Simulation summary

Zr2Co3Sn intermetallic (P-3m1) by r²SCAN → volume 16 Å³ per atom
strontium aluminum ruthenium oxide (Sr2AlRuO6) (Fm-3m) by r²SCAN → density 5.81 g/cm³, energy above competing phases -38 meV/atom, cohesive energy 5.67 eV/atom
Na2MgTl6 intermetallic (P63/mcm) by r²SCAN → density 8.50 g/cm³, energy above competing phases 39 meV/atom, cohesive energy 1.87 eV/atom, states at Fermi level 0.36 per eV per atom
Rb2K4O3 (P-3m1) by an optimally tuned hybrid with spin-orbit coupling → calculated band gap 4.0 eV
K4As2O7 (P1) by GGA-PBE → density 2.94 g/cm³, energy above competing phases 15 meV/atom, cohesive energy 4.07 eV/atom
Sb3C4O8Cl5 (P1) by r2SCAN+D4 → calculated band gap 2.8 eV
ReNF (Pna21), NM calculation by r²SCAN → calculated band gap 0.0 eV
chromium vanadium fluoride (CrVF5) (C2/c) by r2SCAN+U → formation energy -3.0 eV per atom
lithium calcium antimonide (LiCaSb) (Pnma) by r²SCAN → bulk modulus 38 GPa
TbZnSn intermetallic (P63mc) by r²SCAN → bulk modulus 69 GPa
iron chromium vanadium oxide (FeCrVO7) (C2/m) by r2SCAN+U → volume 14 Å³ per atom
thallium gold selenide (TlAuSe) (Cmcm) by GGA-PBEsol → volume 28 Å³ per atom
Ni2CoSe3 (P63/mmc) by r²SCAN → largest atomic moment 2.24 μB, magnetisation 0.00 T
nickel oxide (Ni8O9) (Immm) by r2SCAN+U (remark: the magnetic order is undecided) → largest atomic moment 1.64 μB, magnetisation 0.05 T, size of the spin polarisation at Fermi level 45 %, lead of parallel spins over the best other order -23.6 meV per magnetic atom
Rb2Hg3Te4 (Ibam) by GGA-PBE → density 6.04 g/cm³, energy above competing phases 12 meV/atom, cohesive energy 1.80 eV/atom
PdIn intermetallic (Fm-3m) by r²SCAN → calculated band gap 0.0 eV [observed: PdIn (B2, Pm-3m): band gap = 0 eV (a metal, no gap)]
WMnSrBaO6 (F-43m) by r2SCAN+U → net magnetic moment 0.0 μB per atom
Ba2CoReO6 (Fm-3m) by r2SCAN+U → volume 13 Å³ per atom
zirconium tantalum nitride (ZrTa3N2) (P31m), temperature: 2400 by PET-MAD → mean linear thermal expansion from 300 K to 2400 K in dynamics under a universal potential 7.5 10⁻⁶/K, largest less least expansion among the cell's axes, from 300 K to 2400 K, in dynamics under a universal potential 2.6 10⁻⁶/K
gadolinium nickel silicide (GdNiSi) (P-6m2) by GGA-PBE → density 7.22 g/cm³, energy above competing phases 27 meV/atom, cohesive energy 5.09 eV/atom, states at Fermi level 0.97 per eV per atom
lithium iron chromium oxide (Li2FeCrO4) (P-4m2) by r²SCAN → formation energy -2.2 eV per atom
lanthanum osmium germanide (LaOsGe) (P4/nmm) by GGA-PBE → density 9.90 g/cm³, energy above competing phases 92 meV/atom, cohesive energy 5.93 eV/atom, states at Fermi level 0.84 per eV per atom
CaMn6SiO12 (I41/acd) by r2SCAN+U → volume 11 Å³ per atom [observed: volume = 10.52 Å³/atom (diffraction)]
cesium tetrachlorogallate (CsGaCl4) (P21/m) by optB86b-vdW → volume 31 Å³ per atom [observed: CsGaCl4 (Pnma): volume = 31.91 Å³/atom (diffraction)]